{"compound": "β-potassium tetrahydroborate", "method": "r²SCANh", "volume [Å³ per atom]": 11.9, "measured": "volume 12.01 Å³/atom (diffraction)"}
{"compound": "rock-salt strontium sulphide", "method": "r²SCAN+D3", "volume [Å³ per atom]": 27.1, "measured": "volume 27.26 Å³/atom (diffraction)"}
{"compound": "YbPO4", "space_group": "I41/amd", "method": "rev-vdW-DF2", "volume [Å³ per atom]": 11.8, "measured": "volume 11.52 Å³/atom (diffraction)"}
{"compound": "calcite-type gallium borate", "method": "BEEF-vdW", "volume [Å³ per atom]": 9.0, "measured": "volume 8.53 Å³/atom (100 K, diffraction)"}
{"compound": "Ce3Pd3Bi4", "space_group": "I-43d", "method": "B3LYP", "volume [Å³ per atom]": 27.6}
{"compound": "zircon-type scandium orthophosphate", "method": "DFT (PBEsol)", "volume [Å³ per atom]": 10.4, "measured": "volume 10.50 Å³/atom (diffraction)"}
{"compound": "antifluorite lithium selenide", "space_group": "Fm-3m", "method": "r2SCAN meta-GGA", "volume [Å³ per atom]": 17.9, "measured": "volume 18.05 Å³/atom (diffraction)"}
{"compound": "NZP-type RbTi2P3O12", "method": "rev-vdW-DF2", "volume [Å³ per atom]": 13.3, "measured": "volume 12.97 Å³/atom (295 K, diffraction)"}
{"compound": "trigonal lithium hexafluorozirconate", "method": "r²SCAN+D3", "volume [Å³ per atom]": 10.8, "measured": "volume 11.12 Å³/atom (diffraction)"}
{"compound": "BaTe4O9", "space_group": "C2/c", "method": "BLYP", "volume [Å³ per atom]": 19.5, "measured": "volume 16.88 Å³/atom (293 K, diffraction)"}
{"compound": "CaF2", "space_group": "Fm-3m", "method": "HSE06 hybrid DFT", "volume [Å³ per atom]": 13.6, "measured": "volume 13.50 Å³/atom (100 K, diffraction)"}
{"compound": "tolbachite (CuCl2)", "space_group": "C2/m", "method": "HSE06+D3", "volume [Å³ per atom]": 21.1, "measured": "volume 21.92 Å³/atom (diffraction)"}
{"compound": "1T-vanadium diselenide", "method": "RPBE", "volume [Å³ per atom]": 28.4}
{"compound": "α-cobalt diiodide", "method": "rev-vdW-DF2", "volume [Å³ per atom]": 27.1}
{"compound": "monoclinic sodium antimony disulfide", "method": "PBE0", "volume [Å³ per atom]": 24.6, "measured": "NaSbS2 (P-1): volume 23.95 Å³/atom (diffraction)"}
{"compound": "alpha-boron suboxide", "method": "BEEF-vdW", "volume [Å³ per atom]": 7.4, "measured": "volume 7.37 Å³/atom (diffraction)"}